Crystal, Symmetry, System, Theory, Remark, V/N [A^3/atom], experimental value
BrGe2PZr2, "P4mm, #99", -, PBE, -, 19.1, -
CO2, "C2, #5", -, PW91, -, 9.3, "CO2 (Pa-3): volume 14.82 Å³/atom (150 K, diffraction)"
AlGaO3, "Cm, #8", +1% biaxial strain in the (100) plane, SevenNet-l3i5 (machine-learned potential), -, 10.4, -
B1 FRb, -, -, PBEsol+D3, -, 21.5, volume 22.43 Å³/atom (diffraction)
BMn2, "I4/mcm, #140", -, SevenNet-l3i5 (machine-learned potential), -, 8.8, volume 9.29 Å³/atom (diffraction)
antifluorite Mg2Si, -, -, PBE, -, 21.4, volume 21.34 Å³/atom (diffraction)
Ni, "Fm-3m, #225", -, PBE, -, 10.9, volume 10.94 Å³/atom (diffraction)
CuAu-ordered AsGa2P, "P-4m2, #115", -, SevenNet-l3i5 (machine-learned potential), -, 22.1, -
Cd3SSeTe, "P3m1, #156", -, PBE, doubtful, 30.6, -
Pb3S3Se2Zn2, "Cm, #8", -, PBEsol, -, 26.3, -
Ba2O6SnZr, "P4/mmm, #123", -, vdW-DF-C09, -, 14.6, -
CdGeMgO6Sn, "R3, #146", +3% biaxial strain in the (0001) plane, PBEsol, -, 11.3, -
N3NbTaZr, "C2/c, #15", +0.5% uniaxial strain along [001], PBE, -, 11.3, -
HfS8Zr3, "Pmmm, #47", -, r2SCAN, -, 20.3, -
GePt3Si2Ti3, "P-6, #174", -, MACE-MPA-0+D3(BJ) (machine-learned potential), -, 14.6, -
GeSi, "R-3m, #166", -0.75% biaxial strain in the (0001) plane, optB88-vdW, -, 21.9, -